Computed values

Formula	Symmetry	Case	Method	Remark	Result	experimental value
AuLaSSe	Pbcm	-	r2SCAN+rVV10	-	density 7.98 g/cm³; energy above competing phases 51 meV/atom; cohesive energy 5.00 eV/atom	-
K2Pd3S4 (potassium palladium sulfide)	Fmmm	-	hybrid DFT (HSE06)	-	computed band gap 1.9 eV	-
Ca2Hg2FeO5	R3m	-	r2SCAN+U	-	computed band gap 1.3 eV	-
Fe3O5Si	C2/m	-	r2SCAN+U	the magnetic order is undecided	net moment 0.0 μB/atom	-
C-type aluminum metaphosphate	-	-	r2SCAN+rVV10	-	energy of formation -2.6 eV/atom	-
BGGSe (BaGa2GeSe6)	P1	-	an optimally tuned hybrid with spin-orbit coupling	-	computed band gap 3.1 eV	BaGa2GeSe6 (alloy, R3): band gap 2.22 eV
rhombohedral perovskite lanthanum gallate	-	-	r2SCANh	-	net moment 0.0 μB/atom	-
UTaN2 (uranium tantalum nitride)	Pnma	-	DFT (r2SCAN)	-	volume 13 Å³/atom	-
copper(II) bromide (CuBr2)	Pbca	-	r2SCAN+rVV10	-	largest atomic moment 0.38 μB; magnetisation 0.00 T; lead of parallel spins over the best other order -37 meV per magnetic atom	CuBr2 (C2/m): ordered moment 0.39 μB (for Cu, at 1.8 K, by neutron diffraction, on a powder)
Sc3RuC4 (scandium ruthenium carbide)	C2/m	-	DFT (PBE)	-	volume 12 Å³/atom	volume 11.50 Å³/atom (293 K, diffraction)
NiZnGe (nickel zinc germanide)	P4/mbm	-	DFT (r2SCAN)	-	net moment 0.0 μB/atom	-
manganese selenide (MnSe)	R3m	-	DFT (PBE)	-	density 5.50 g/cm³; energy above competing phases 81 meV/atom; cohesive energy 3.62 eV/atom; states at Fermi level 0.32 per eV per atom	MnSe (Fm-3m): density 5.45 g/cm³, cohesive energy 680 kJ/mol (heats of formation)
Ga2In2MgMn6Sn2	P6/mmm	-	DFT (r2SCAN)	-	computed band gap 0.0 eV	-
rock-salt lead polonide	-	-	r2SCAN+rVV10	-	volume 36 Å³/atom	volume 35.77 Å³/atom (diffraction)
CoFe3Sc2O9 (cobalt iron scandium oxide)	Cm	-	r2SCAN+U	-	volume 11 Å³/atom	-
Ba2CrF6	I4/mmm	-	DFT (r2SCAN)	-	density 5.25 g/cm³; cohesive energy 5.10 eV/atom; states at Fermi level 0.078 per eV per atom	-
Na7CuF9 (sodium copper fluoride)	R3m	-	DFT (r2SCAN)	-	energy of formation -2.7 eV/atom	-
Mn4TiO8	C2/m	-	r2SCAN+U	-	net moment 0.0 μB/atom	-
Cs2FeO5P	Cc	transition: Néel	r2SCAN+U fit to orders	-	Curie-Weiss temperature by the fit to orders -891 K; magnon bandwidth by the fit to orders 87 meV; magnon speed by the fit to orders 40.9 km/s	-
B4Ge2Hf3	P-3m1	-	DFT (PBE)	-	volume 13 Å³/atom	-
GeSe2Sn	Pmc21	-	r2SCAN+rVV10	-	computed least direct gap 1.24 eV	-
Na2CdO2	Pbcn	-	DFT (r2SCAN)	-	net moment 0.0 μB/atom	-
potassium tetrafluoroargentate(III) (KAgF4)	I4/mcm	-	hybrid DFT (HSE06)	-	computed least direct gap 4.17 eV; density 3.55 g/cm³	density 3.81 g/cm³ (KBrF4 type, powder, X-ray density)
double perovskite Gd2MnNiO6	-	-	DFT (PBE)	-	net moment 0.9 μB/atom	saturation moment per atom 1.89 μB (monoclinic double perovskite P21/n, ceramic, 2 K, SQUID-VSM isothermal magnetisation)